Calculated properties

formula	symmetry	theory	result	expt.
CsLiS	#198	HSE06 hybrid DFT	calculated band-gap energy 4.05 eV	-
TaIr3B	Pm-3m	r2SCAN meta-GGA	magnetic moment per atom 0.00 μ_B/atom	-
Na2TiO3	#70	r2SCAN meta-GGA	magnetic moment per atom 0.00 μ_B/atom	-
SBr4	#43	r²SCAN+rVV10	calculated band-gap energy 1.24 eV	-
BiMnO3	#148	r²SCAN+U	magnetic moment per atom 0.80 μ_B/atom	BiMnO3 (monoclinic perovskite, C2/c): saturation moment per atom = 0.72 μB
CaO	P63/mmc	r2SCAN meta-GGA	volume per atom 16.4 A^3/atom	CaO (Fm-3m): volume = 13.91 Å³/atom (diffraction)
CdZn(OH)4	P21	r²SCAN+D4	formation energy -1.21 eV/atom	-
KCuThS3	#63	HSE06 hybrid DFT	calculated band-gap energy 2.96 eV	band gap = 2.95 eV (optical measurement)